{"compound": "Co3Ge4La4N4Pd", "space_group": "#121", "method": "PBEsol+DMFT", "computed band gap [eV]": 0.00}
{"compound": "chalcopyrite CuAlSe2", "space_group": "I-42d", "method": "r²SCAN", "volume [Å³ per atom]": 21.6, "observed": "volume 21.54 Å³/atom (diffraction)"}
{"compound": "intermetallic MgCu5", "space_group": "#155", "system": "neutral missing copper atom (v_Cu) (next to 10 Cu and 2 Mg), 24-atom supercell", "method": "PBEsol", "density of states within about 0.4 eV of the Fermi level [states/eV per atom]": 0.330}
{"compound": "tantalum vanadium germanide Ta5V5Ge6", "space_group": "#38", "method": "r²SCAN", "lattice constant a [Å]": 5.005, "lattice constant b [Å]": 12.86, "lattice constant c [Å]": 7.496}
{"compound": "indium tin oxide In2SnO5", "space_group": "#63", "system": "(001) slab, thickness t = 10.5 Å", "method": "PBEsol", "surface energy [J/m²]": 1.08}
{"compound": "ZrPtNi3Pd", "space_group": "R3m", "method": "r²SCAN", "elastic Debye temperature [K]": 394.5}
{"compound": "intermetallic VMo4Ir5", "space_group": "#123", "method": "HISS", "density of states within about 0.2 eV of the Fermi level [states/eV per atom]": 0.448}
{"compound": "intermetallic Au4Ag2Sn3", "space_group": "#12", "method": "HSE06", "computed band gap [eV]": 0.00}